DFT results

We ran HSE06@PBE on Si2CO6 in C2, #5 and found that its computed smallest valence-to-conduction band gap at the same k-point is 8.415 eV. When α-cristobalite GeO2 in P41212 (+2.4% biaxial strain in the (001) plane, other dimensions held) is calculated with PBE+D3(BJ), the computed smallest valence-to-conduction band gap at the same k-point is 3.105 eV. Experiment gives unstrained GeO2 (rutile, P42/mnm) a band gap of 4.6 eV (single crystal, spectroscopic ellipsometry). When TaAlSr2O6 in P4/mmm, #123 (under uniaxial strain of -1% in the [100] direction) is calculated with DFT (PBE), the computed smallest valence-to-conduction band gap at the same k-point is 1.706 eV. When cubic perovskite TiSrO3 (ε_biax = +0.5% in the (001) plane) is calculated with r2SCANh, the computed smallest valence-to-conduction band gap at the same k-point is 3.283 eV. In experiments on unstrained TiSrO3 (cubic perovskite, Pm-3m), the smallest direct gap is 3.75 eV. We ran WC on Na3SI in Pm-3m, #221 and found that its computed smallest valence-to-conduction band gap at the same k-point is 2.413 eV. When hexagonal Na3Sb in P6_3/mmc, #194 (+2.4% (11-20) biaxial strain, out-of-plane dimension fixed) is calculated with HSE06@PBE, the computed smallest valence-to-conduction band gap at the same k-point is 0.867 eV. Experimentally, Na3Sb (hexagonal, P63/mmc) has a band gap of 1.1 eV (n-type photocathode). When LaYN2 in C2/m (+0.75% shear strain between [010] and [001]) is calculated with DFT (PBE), the computed smallest valence-to-conduction band gap at the same k-point is 0.207 eV. We ran DFT (PBE) on HfAl2SrO6 in P4/mmm, #123 and found that its computed smallest valence-to-conduction band gap at the same k-point is 2.793 eV. We ran HSE06@PBE on ordered Ge0.5Si0.5O2 in C2, #5 (under uniaxial strain of -0.5% in the [001] direction) and found that its computed smallest valence-to-conduction band gap at the same k-point is 6.063 eV. When ordered Sn0.5Ge0.5O2 in Cmmm, #65 is calculated with LDA (VWN), the computed smallest valence-to-conduction band gap at the same k-point is 0.925 eV. We ran GW (G0W0 from PBE) on NbAlO4 in Cmmm, #65 (ε_biax = +1.6% in the (010) plane) and found that its computed smallest valence-to-conduction band gap at the same k-point is 2.889 eV. We ran HSE06@PBE on ordered Mg0.5Zn0.5O in I4_1/amd, #141 (+1% [100] uniaxial strain, lateral dimensions fixed) and found that its computed smallest valence-to-conduction band gap at the same k-point is 4.686 eV. When Mg0.5Zn0.5O (alloy, P63mc) is measured, the band gap is 4.5 eV (film). We ran PBE+D4 on InGaN2 in P-4m2 (+1% biaxial strain in the (001) plane) and found that its computed smallest valence-to-conduction band gap at the same k-point is 0.300 eV. As measured, In0.5Ga0.5N (alloy, wurtzite, P63mc) has a band gap of 1.75 eV (film, 295 K, optical absorption). When NaGaSi2O6 in C2/c (+2.25% uniaxial strain along [100], other dimensions held) is calculated with HSE06@PBE, the computed smallest valence-to-conduction band gap at the same k-point is 5.778 eV. When YAl2N3 in P-3m1 is calculated with HSE06 hybrid DFT, the computed smallest valence-to-conduction band gap at the same k-point is 2.567 eV. We ran DFT (PBEsol) on Pb3SSe2 in Immm, #71 and found that its computed smallest valence-to-conduction band gap at the same k-point is 0.356 eV. When a sheet of ordered GeS0.75Se0.25 (in the Sn4S3Se lattice) is calculated with DFT-LDA, the computed smallest valence-to-conduction band gap at the same k-point is 1.253 eV. When ordered Mg0.5Zn0.5Te in P3m1, #156 is calculated with HSE06@PBE, the computed smallest valence-to-conduction band gap at the same k-point is 2.270 eV. When tetragonal PtS (+3.6% shear, axes [110] and [001]) is calculated with DFT (PBEsol), the computed smallest valence-to-conduction band gap at the same k-point is 0.452 eV. When unstrained PtS (P42/mmc) is measured, the optical gap is 0.8 eV (300 K, direct). When Ba2HfTiO6 in P4/mmm (at 8 GPa) is calculated with HSE06 hybrid DFT, the computed smallest valence-to-conduction band gap at the same k-point is 3.983 eV. We ran PBE+D3(BJ) on ordered W0.5Mo0.5Te2 in Cm, #8 (2 GPa) and found that its computed smallest valence-to-conduction band gap at the same k-point is 0.931 eV. When Ga2InLuO6 in R3, #146 is calculated with r2SCAN meta-GGA, the computed smallest valence-to-conduction band gap at the same k-point is 3.209 eV. When InB2PAs2 in P3m1, #156 is calculated with HSE06 hybrid DFT, the computed smallest valence-to-conduction band gap at the same k-point is 0.964 eV. When Pt2HfS6 in C2/m, #12 is calculated with HSE06@PBE, the computed smallest valence-to-conduction band gap at the same k-point is 1.875 eV. We ran DFT (PBEsol) on rhombohedral BiFeO3 in R3c (+3.6% biaxial strain in the (0001) plane) (remark: doubtful) and found that its computed smallest valence-to-conduction band gap at the same k-point is 1.030 eV. We ran GLLB-SC on TiZr2HfO8 in Pm, #6 (ε_biax = -2.25% in the (100) plane) and found that its computed smallest valence-to-conduction band gap at the same k-point is 5.307 eV. We ran PBEsol+U on Mg4GeSiO8 in F-43m and found that its computed smallest valence-to-conduction band gap at the same k-point is 3.930 eV. We ran mBJ on HgZnTe2 in R3m (+1.2% biaxial strain in the (11-20) plane) and found that its computed smallest valence-to-conduction band gap at the same k-point is 0.639 eV. We ran HSE06 hybrid DFT on GeSi2C3 in P3m1 and found that its computed smallest valence-to-conduction band gap at the same k-point is 4.277 eV. We ran DFT (PBE) on Al3Ga3InAs7 in Cm, #8 (in the InGa3Al3P7 lattice) and found that its computed smallest valence-to-conduction band gap at the same k-point is 1.286 eV. When ordered CdS0.5Se0.5 in R3m, #160 (+1.5% (0001) biaxial strain, out-of-plane dimension fixed) is calculated with PBE+D3, the computed smallest valence-to-conduction band gap at the same k-point is 0.615 eV. When Zn4Si3GeN8 in P1, #1 is calculated with r2SCAN meta-GGA, the computed smallest valence-to-conduction band gap at the same k-point is 3.645 eV.